Simulation summary

With GGA-PBE, we obtain for tetragonal Rb2CdI4 in I4/mmm a harmonic mean of the directional hole effective masses of 1.617 mₑ.
Calculations on a neutral Nb-on-Ir antisite in Nb3Ir in Pm-3n (32-atom cell, Nb-rich) with SCAN (remark: doubtful: it includes the strain energy of another functional's geometry) yield a defect formation energy of 0.27 eV.
With GGA-PBE, we obtain for Rb2FCl in Pma2 a cell volume per atom of 33.0 Å³/atom.
Calculations on the cubic LiCdPtSn(110) surface in F-43m (6.9-Å-thick slab) with WC yield an electron work function of 4.17 eV.
With PBE+D3(BJ), we obtain for an atomically thin sheet of tetragonal CdTeMoO6 in P-421m (2-layer slab) an ionization potential (IP) of 8.04 eV.
With GGA-PBEsol, we obtain for hexagonal Sr2PtAgAs2 in P-6m2 a cell volume per atom of 23.7 Å³/atom.
Calculations on a (110) film of GaP (about 10 Å thick, with Sb for the outermost P) with GGA-PBE (remark: doubtful) yield a N(E) within ~0.2 eV of E_F of 0.055 states/eV per atom.
With PBE+D3(BJ), we obtain for the (100) surface of BaZnAsF in P4/nmm (8.4 Å film) an ionization potential (IP) of 3.58 eV.
Calculations on a neutral missing Be atom in tetragonal BeTa2 in I4/mcm (supercell size: 24 atoms, chemical potential limit: Ta-rich) with GGA-PBEsol yield a defect formation energy of 2.04 eV.
Calculations on the (10-11) surface of akimotoite (MgSiO3) in R-3 (8.0 Å film) with r2SCAN meta-GGA (remark: doubtful: it includes the strain energy of another functional's geometry) yield a surface formation energy of 1.90 J/m².
Calculations on a slab cut parallel to the (101) plane of ZnGa2S4 (thickness ≈ 9 Å, indices referred to the ordered cell) with GGA-PBEsol yield an ionization potential (IP) of 6.28 eV.
With GGA-PBEsol, we obtain for the monoclinic ordered Hf0.5Zr0.5H2(010) surface in C2/m (5.3-Å-thick slab) a N(E) within ~0.2 eV of E_F of 0.327 states/eV per atom.
Experiment gives Sn3N4 (Fd-3m) an ionisation energy of 5.9 eV (film). With r2SCAN meta-GGA, we obtain for the (0001) surface of β-Sn3N4 in P63/m (5.2 Å film) an ionization potential (IP) of 5.82 eV.
Experimentally, KI (Fm-3m) has an electron affinity of 1.2 eV. With HSE06@PBE, we obtain for the (001) surface of KI in Fm-3m (18.0 Å film) an electron affinity χ of 1.62 eV.
With HSE06 hybrid DFT, we obtain for the (10-10) surface of alpha-NaS in P-62m (4.4 Å film) a calculated lowest direct band-gap energy E_dir of 2.450 eV.
With revPBE+D3(BJ), we obtain for Ge substituting for Sb in rhombohedral B2AsSb in R3m (1 out of 7) a ΔE_sub of -0.24 eV.